First-principles data

wurtzite boron monophosphide in P6_3mc by DFT-PBEsol -> E_form -0.4 eV atom⁻¹ [lab value: BP (cubic, F-43m): formation enthalpy -29 kcal/mol, or -0.629 eV/atom (295 K, from violet phosphorus)]
K5NCl2 in R-3m by rVV10 -> electronic DOS in a window of about ±0.2 eV centered on the Fermi energy 0.527 states/eV per atom
cesium indium sulfide CsInS2 in R-3m by DFT-PBEsol -> elastic stiffness constant C33 90.41 GPa, elastic stiffness constant C44 22.90 GPa, isotropic Poisson ratio (VRH) 0.296, isotropic aggregate V_P 3.928 km/s, polycrystalline transverse sound velocity 2.115 km/s, θ_D from elastic constants 236.7 K
CdMg2S2Se in R3m by HISS -> mean atomic volume 24 A^3/atom
ZrGeO4 in I41/a, -1.5% biaxial strain in the (001) plane by hybrid DFT (HSE06) -> mean atomic volume 10 A^3/atom [lab value: unstrained ZrGeO4 (I41/a): volume 10.41 Å³/atom (diffraction)]
Ti6Sc2O in P-3m1 by DFT-PBEsol (remark: without LO-TO splitting) -> highest-frequency Γ mode without LO–TO splitting 480 cm-1
indium gallium aluminum antimonide InGa3AlSb5 in R3m, -1% (0001) biaxial strain by r2SCAN+SOC -> mean atomic volume 30 A^3/atom